cubic lanthanum zirconium oxide (Fd-3m), (001) plane strained biaxially by +2% by HISS => me* 0.79 m_0
monoclinic C14H10 (P21), pressure: 1 GPa by HSE06+D3(BJ) => calculated bandgap 3.52 eV
TiPdGe (Pnma), -0.5% biaxial strain in the (100) plane by PBEsol => average volume per atom 15.1 Å³ per atom; vs lab value: unstrained TiPdGe (P-62m): volume = 15.52 Å³/atom (293 K, diffraction)
HfCrRuAl (F-43m), spins parallel by PBEsol => length of lattice vector a 6.226 Å, ρ_calc 9.867 g/cm^3, mean NN distance 2.696 Å
RbBrCl2 (R-3m), +1% biaxial strain in the (0001) plane by rMGGAC (remark: doubtful) => hole effective mass (harmonic mean over directions) 2.682 m_0
monoclinic Ba4PtNi (C2/m) by PET-OMat-S (machine-learned potential) (remark: without LO-TO splitting) => maximum zone-center phonon frequency (no LO-TO splitting) 112 cm^-1
orthorhombic HgBe4S3Se2 (Imm2) by SCAN (remark: doubtful: it includes the strain energy of another functional's geometry) => heat of formation -0.87 eV per atom
β-trisilicon tetranitride (P63/m), uniaxial strain ε = -2.4% along [0001] by HSE06@PBE => calculated bandgap 5.93 eV; vs lab value: unstrained Si3N4 (amorphous): band gap = 5.0 eV (approximate value)
monoclinic Sn5S2Se2Te (C2/m) by PBEsol => average volume per atom 26.3 Å³ per atom
tetragonal SrLaCu2Ge12 (I4/mmm) by PBEsol => average volume per atom 20.0 Å³ per atom
orthorhombic silver aluminium diselenide (Pna21), constrained to the AgAlS2 lattice by TM (remark: doubtful: a control may not isolate what it is meant to, or may not be quite as described) => calculated direct gap Eg,dir 2.170 eV; vs lab value: unstrained AgAlSe2 (I-42d): band gap = 2.55 eV
ScGaN2 (P3m1) by GLLB-SC => hole effective mass (harmonic mean over directions) 2.689 m_0
tetragonal ordered Ta0.1Nb0.9 (P4/mmm), (001) plane strained biaxially by +2% by r²SCAN => length of lattice vector a 3.366 Å, unit cell dimension c 16.12 Å, ρ_calc 9.247 g/cm^3, mean NN distance 2.872 Å, shortest bond length from Nb to its first coordination sphere 2.867 Å, largest Nb–ligand distance in the first coordination shell 2.880 Å
trigonal ZrTaNb (P3m1) by r²SCAN => length of lattice vector a 4.755 Å, unit cell dimension c 2.987 Å, ρ_calc 10.37 g/cm^3, mean NN distance 2.873 Å, shortest bond length from Nb to its first coordination sphere 2.848 Å, largest Nb–ligand distance in the first coordination shell 2.987 Å
triclinic CuAgAl2Te4 (P1) by HSE06 => average volume per atom 29.3 Å³ per atom
tetragonal TiMnFe2Ir2Al2 (P-4m2) by SevenNet-l3i5 (machine-learned potential) => heat of formation -0.57 eV per atom
monoclinic In3AlP2Sb2 (Cm) by M06-SX => calculated bandgap 0.85 eV
orthorhombic AgIn5 (Cmmm) by PET-OMat-S (machine-learned potential) (remark: doubtful: it relaxed to a cell whose proportions differ from the given one's by over 8%) => heat of formation 0.02 eV per atom
hexagonal TiPt3SiGe (P-6m2) by optB88-vdW (remark: doubtful: the smearing may have much effect on the result) => magnetic moment 0.00 μ_B/atom
orthorhombic LiAgGa2Sn2Se8 (Imm2) by PET-OMAD-S (machine-learned potential) => lowest Γ-point phonon frequency excluding acoustic modes (imaginary reported as negative) 42.68 cm^-1
tetragonal RbCuC2 (P4/mmm) by HSE06 => calculated bandgap 3.18 eV
trigonal ordered HgS0.75Se0.25 (P3m1) by Stillinger-Weber (force field) => average volume per atom 25.8 Å³ per atom
cubic Pb6SiO8 (F-43m) by HSE06 => heat of formation -1.49 eV per atom
tetragonal Ba2CuFeO3S (P4/nmm), (100) plane strained biaxially by -3.6% by r²SCAN => reflectance R at λ = 589 nm 20.16 %, refractive index at a wavelength of 589 nm 2.623, k (589 nm) 0.121, refractive index at a wavelength of 193 nm 2.058, k (193 nm) 0.978
cubic SrAg5 (F-43m) by HISS => average volume per atom 21.6 Å³ per atom; vs lab value: SrAg5 (P6/mmm): volume = 21.29 Å³/atom (diffraction)
trigonal Zr6C (P-31m) by HSEsol => c33 204.9 GPa, c44 60.44 GPa, ν_VRH 0.255, longitudinal wave velocity of the polycrystalline aggregate 5.560 km/s, shear sound speed (polycrystalline) 3.190 km/s, elastic-constant Debye temperature TD 384.1 K
monoclinic Bi3SbSe2Te4 (Pm) by r2SCAN+D3(BJ) => median energy of optical excitations 2.384 eV
triclinic SrAg2GeS2Se2 (P1), (010) plane strained biaxially by -1% by r²SCAN => lattice strain Δd/d0 of the (010) planes 1.578 %
orthorhombic Mo4Ir2PtAg (Pmm2), (001) plane strained biaxially by +2.25% by r²SCAN => largest Mo–ligand distance in the first coordination shell 2.856 Å, lattice strain Δd/d0 of the (001) planes -1.507 %
trigonal Ca2PbO3 (P-3m1) by HSE06 => heat of formation -2.28 eV per atom
rhombohedral LiCr2IO6 (R3) by BEEF-vdW => highest spin moment of any atom 2.667 Bohr magnetons
tetragonal V4FeIr5 (P4/mmm) by MACE-MPA-0 (machine-learned potential) => heat of formation -0.41 eV per atom